DFT results

We ran DFT-PBEsol on a (100) slab of theta-Al2O3 (11.5-Å-thick slab) and found that its EA is 2.66 eV. When Al2O3 (phase not stated) is measured, the electron affinity is 1.92 eV.

We ran DFT (LDA) on the (010) surface of GeSc2SeTe3 in Imm2 (8.7 Å film) and found that its EA is 4.50 eV.

We ran DFT-PBEsol on a (100) slab of AsIn3PSb in Imm2, #44 (6.6-Å-thick slab) and found that its EA is 4.41 eV.

When a (11-20) slab of CdHg2SeTe2 in P3m1, #156 (9.2-Å-thick slab) is calculated with r2SCAN+rVV10, the EA is 4.24 eV.

We ran PBEsol+D3 on a (001) slab of rock salt AlN (4.0-Å-thick slab) and found that its EA is 1.93 eV. As measured, AlN (P63mc) has an electron affinity of 1.9 eV.

We ran DFT-r2SCAN on a (110) slab of chalcopyrite CuInSe2 in I-42d, #122 (8.2-Å-thick slab) and found that its EA is 4.26 eV. In experiments on CuInSe2 (chalcopyrite, I-42d), the electron affinity is 4.58 eV (300 K).

When a (0001) slab of K3P in P6_3/mmc, #194 (20.3-Å-thick slab) is calculated with revPBE+D3(BJ), the EA is 1.61 eV.

When a (110) slab of rock salt SrTe (14.0-Å-thick slab) is calculated with DFT-PBE, the EA is 2.65 eV. In experiments on SrTe (Fm-3m), the electron affinity is 2.4 eV (temperature dependence of conductivity and thermionic emission).

We ran HSE06@PBE on a sheet of SnGeS2Se2 in C2/m (2 layers) and found that its EA is 5.43 eV.

When a (010) slab of ordered Mg0.25Zn0.75O in Cm, #8 (4.9-Å-thick slab) is calculated with HSE06@PBE, the EA is 3.62 eV.

We ran DFT-r2SCAN on a sheet of 2H-WTe2 in P63/mmc (2 layers) and found that its EA is 3.61 eV.

We ran DFT-PBE on a (110) slab of ordered Ge0.5Si0.5O2 in C222_1, #20 (10.2-Å-thick slab) and found that its EA is 4.37 eV.